Computed values

Ga2La (#191) was studied in r²SCAN, where its peak center of the strongest Raman line equals 247 cm^-1. Within r²SCAN+U and HSE06, FeCoF4 (#14) is found to have a highest polar longitudinal optical phonon frequency of 539 cm^-1. Within r²SCAN + SOC, LuAuGe (P63mc) (remark: The undoped crystal's own electrons and holes change the coefficient by 10 μV/K or more up to 10²⁰ per cm³ at 300 K, up to 10²⁰ at 600 K and up to 10²⁰ at 900 K, and the second set's often at heavier doping and lower temperature too. Those values, of which some even have their sign reversed, hang on the overlap, and on giving electrons and holes the same relaxation time. r2SCAN can close a real gap) is found to have an undoped a-axis Seebeck coefficient at 300 K of -43 μV/K, an undoped a-axis Seebeck coefficient at 600 K of -45 μV/K, an undoped a-axis Seebeck coefficient at 900 K of -36 μV/K, an intrinsic c-axis thermopower at 300 K of -55 μV/K, an intrinsic c-axis thermopower at 600 K of -71 μV/K and an intrinsic c-axis thermopower at 900 K of -64 μV/K. In2Yb (#194) was studied in r²SCAN, where its electron–phonon coupling constant λ equals 0.09, its partial λ of the lowest three phonon branches relative to λ_tot equals 23 %, its Tc equals 0.00 K, its anisotropic Tc equals 0.00 K, its γ (with electron-phonon mass enhancement) equals 2.1 mJ/(K² mol of formula units) and its spin-summed Fermi-level DOS equals 0.28 per eV per atom. BeAg2SiTe4 (#82) was studied in r²SCAN+rVV10, where its percent change in lattice parameter a per 1% change in volume equals 0.29 and its axial strain εc (%) at a volume strain of 1% equals 0.42. WSnCaO6 (#163) (for T = 300 K) was studied in r²SCAN, where its κL along a equals 6.0 W m⁻¹ K⁻¹, its lattice thermal conductivity along the b axis equals 6.0 W m⁻¹ K⁻¹ and its κ_lat (c axis) equals 3.0 W m⁻¹ K⁻¹. AlBiSr3O6 (#14) (for T = 600 K) was studied in r²SCAN, where its phonon thermal conductivity equals 2.0 W m⁻¹ K⁻¹, its lattice thermal conductivity without isotope scattering equals 2.0 W m⁻¹ K⁻¹, its phonon thermal conductivity for a grain size of 100 nm equals 1.7 W m⁻¹ K⁻¹, its lattice component of thermal diffusivity equals 0.76 mm²/s, its CV per unit volume equals 2.64 MJ/(m³ K) and its heat-capacity-weighted mean anharmonic linewidth relative to frequency (%) equals 5.6. DyCuSn (P63/mmc) was studied in HSE, where its undoped thermopower S at 300 K with relaxation time inversely proportional to the DOS equals 6 μV/K, its undoped thermopower S at 600 K with relaxation time inversely proportional to the DOS equals 9 μV/K and its undoped thermopower S at 900 K with relaxation time inversely proportional to the DOS equals 11 μV/K. MgBeSi2P4 (I-4) was studied in r²SCAN, where its closest Be–P contact distance equals 2.23 Å, its closest Si–P contact distance equals 2.25 Å and its closest Mg–P contact distance equals 2.47 Å. Within r²SCAN, Sr2Cu2US5 (C2/m) (at 300 K) is found to have a phonon thermal conductivity of 1.9 W m⁻¹ K⁻¹, a lattice thermal conductivity without isotope scattering of 1.9 W m⁻¹ K⁻¹, a phonon thermal conductivity for a grain size of 100 nm of 1.4 W m⁻¹ K⁻¹, a lattice component of thermal diffusivity of 1.1 mm²/s, a CV per unit volume of 1.78 MJ/(m³ K) and a heat-capacity-weighted mean anharmonic linewidth relative to frequency (%) of 3.1. Within r²SCAN+rVV10, GaSiAsS (#156) is found to have a Ga-projected ⟨ωph⟩ of 173 cm^-1, a Si-projected ⟨ωph⟩ of 346 cm^-1, an As-projected ⟨ωph⟩ of 172 cm^-1 and a S-projected ⟨ωph⟩ of 258 cm^-1. Within r²SCAN and r²SCAN+rVV10, Cs3SbS3 (#198) is found to have a low-frequency dielectric constant of 8.5. BaTm2ZnO5 (Pnma) was studied in r²SCAN, where its Ba-projected ⟨ωph⟩ equals 105 cm^-1, its Tm-projected ⟨ωph⟩ equals 143 cm^-1, its Zn-projected ⟨ωph⟩ equals 203 cm^-1 and its O-projected ⟨ωph⟩ equals 386 cm^-1. Within r²SCAN + SOC, electrons in Ag2CdGeTeSe3 (Cm) (remark: The undoped crystal's own electrons and holes change the coefficient by 10 μV/K or more up to 10¹⁸ per cm³ at 600 K and up to 10¹⁹ at 900 K, and the second set's often at heavier doping and lower temperature too. Those values hang on the gap, and on giving electrons and holes the same relaxation time. r2SCAN usually makes a gap too narrow. HSE06 gives these bands a gap of 0.65 eV) is found to have a S at carrier concentration 1e+18 cm⁻³ and T = 300 K of -159 μV/K and a S at carrier concentration 1e+19 cm⁻³ and T = 300 K of -56 μV/K. Within r²SCAN, 4H-Cu (#194) is found to have a phonon energy at which the cumulative resistivity at 77 K reaches 50% of its total of 17 meV. Electrons in Cs2Li2TiO4 (P-1) was studied in HSE06 + SOC, where its S at carrier concentration 1e+18 cm⁻³ and T = 600 K equals -515 μV/K, its S at carrier concentration 1e+19 cm⁻³ and T = 600 K equals -319 μV/K, its S at carrier concentration 1e+20 cm⁻³ and T = 600 K equals -142 μV/K and its S at carrier concentration 1e+21 cm⁻³ and T = 600 K equals -34 μV/K. Ni2In-type SrF2 was studied in HSE, where its optical dielectric constant equals 2.34, its index of refraction (n) equals 1.53, its Δn equals 0.043, its reflectivity below the band gap equals 0.044 and its electronic polarizability equals 3.09 Å³ per formula unit. Experiment gives SrF2 (C1, Fm-3m) a refractive index of 1.442 (at 589 nm). Experiment gives SrF2 (Fm-3m) an electronic permittivity of 2.08 (square of refractive index, labelled sodium D line). Within r²SCAN+rVV10, MgCaBaSb2 (#36) (for T = 300 K) is found to have a median mean free path of heat carriers of 28 nm, a v_median of heat-carrying phonons of 1.9 km s⁻¹ and a median lifetime of the phonons responsible for heat conduction of 13 ps. CuAlSeS (I212121) (at 300 K) was studied in r²SCAN, where its frequency below which phonons contribute 50% of κL equals 35 cm^-1 and its frequency below which phonons contribute 90% of κL equals 66 cm^-1. Within r²SCAN+U, Ni2Y2O7 (#227) is found to have a specific heat cv at 298 K of 0.495 J/(g K). Within r²SCAN+U, MnTiP2O8 (#11) (for T = 600 K) is found to have a κL along a of 3.1 W m⁻¹ K⁻¹, a lattice thermal conductivity along the b axis of 2.9 W m⁻¹ K⁻¹ and a κ_lat (c axis) of 2.9 W m⁻¹ K⁻¹. Rh2HoB2C (#139) was studied in r²SCAN, where its TCR at 300 K equals 0.40 % per K, its resistivity ρ at T = 77 K equals 2.6 μΩ cm, its 8 nm wire resistivity at 300 K along the best of three axes equals 31 μΩ cm, its current-weighted carrier mean free path ℓ (300 K) equals 7.8 nm, its Drude lifetime τD at T = 300 K equals 11 fs and its κe (Wiedemann–Franz, 300 K) equals 38 W m⁻¹ K⁻¹. Within r²SCAN + SOC, hole carriers in chalcopyrite NaPN2 is found to have a S at carrier concentration 1e+18 cm⁻³ and T = 900 K of 884 μV/K, a S at carrier concentration 1e+19 cm⁻³ and T = 900 K of 686 μV/K, a S at carrier concentration 1e+20 cm⁻³ and T = 900 K of 488 μV/K and a S at carrier concentration 1e+21 cm⁻³ and T = 900 K of 289 μV/K. Within r²SCAN+U, orthoferrite FeSmO3 (#62) (remark: without LO-TO splitting) is found to have a highest optical phonon frequency at Γ of 655 cm^-1. Experiment gives it a highest zone-centre phonon of 640.5 cm⁻¹ (powder, 80 K, Raman).